{"formula": "S8O", "sg": "No. 29", "xc": "rev-vdW-DF2", "mean atomic volume [Å³ per atom]": 23, "lab value": "volume 23.66 Å³/atom (diffraction)"}